We ran MACE-MPA-0+D3(BJ) (machine-learned potential) on Na₂In₂OSe₃ in #5 (lattice fixed to that of Na₂Ga₂OSe₃) and found that its lowest optical phonon at the zone centre (negative if imaginary) is 46.91 cm⁻¹.

When LaCo₂Sn₂B in #123 (lattice fixed to that of LaCo₂Ga₂B) is calculated with PET-OMat-S (machine-learned potential) (remark: without LO-TO splitting), the top optical phonon is 514 cm-1.

When ScSnTe in #129 is calculated with PET-OMat-S (machine-learned potential) (remark: without LO-TO splitting), the top optical phonon is 189 cm-1.

When LaMnCoP₂ in #119 (lattice fixed to that of SrMnCoP₂) is calculated with MS-B86bl, the density of states within about 0.2 eV of the Fermi level is 0.734 states/eV per atom.

When GaAs (gallium arsenide) in #136 is calculated with GGA-PBEsol, the volume is 23.9 Å³/atom. As measured, GaAs (F-43m) has a volume of 22.59 Å³/atom (diffraction).

When Sc2Ni2Si in Immm is calculated with vdW-DF2 (remark: without LO-TO splitting), the top optical phonon is 333 cm-1.

When EuVNiAs2 in I-4m2 is calculated with HSE, the calculated band gap is 0.00 eV.

We ran HSE on Sr₄Te₃ in #166 (uniaxial strain ∥ [11-20]: -1%) and found that its energy relative to the unstrained cell is 0.494 meV/atom and its uniaxial stress, positive in tension is -0.388 GPa.

When HfZr₂S₂Se₄ in #156 is calculated with GLLB-SC, the hole mass (harmonic mean over directions) is 0.327 m_e.

We ran MACE-MPA-0 (machine-learned potential) on BaSi (barium monosilicide) in #63 and found that its lowest optical phonon at the zone centre (negative if imaginary) is 68.11 cm⁻¹.

When akimotoite (MgSiO3) in R-3 is calculated with r2SCAN+D3(BJ), the energy of formation is -3.07 eV/atom. Measurements on it find a formation enthalpy of -1509 kJ/mol (akimotoite, 298 K).

We ran GGA-PBEsol on Ta₂Ti₂MoP₅ in #187 and found that its elastic constant C13 is 147.4 GPa, its elastic constant C33 is 385.5 GPa, its elastic constant C44 is 171.6 GPa, its largest spin moment on one atom is 0.204 μB, its Poisson's ratio (Hill average) is 0.251 and its longitudinal speed of sound in a polycrystal is 6.498 km/s.

We ran GAM on K₃BrCl₂F₆ in #12 (remark: doubtful) and found that its hole mass (harmonic mean over directions) is 4.671 m_e.

When HfTiBS in #186 is calculated with GGA-PBEsol, the elastic constant C33 is 320.1 GPa, the elastic constant C44 is 146.3 GPa, the Poisson's ratio (Hill average) is 0.206, the longitudinal speed of sound in a polycrystal is 6.354 km/s, the transverse speed of sound in a polycrystal is 3.866 km/s and the elastic Debye temperature is 525.5 K.

We ran r2SCAN+rVV10 on SrCa2LaRu in P4/mmm and found that its volume is 35.7 Å³/atom.

We ran r²SCAN on Ca₂AuZn₃ in #8 and found that its calculated band gap is 0.00 eV.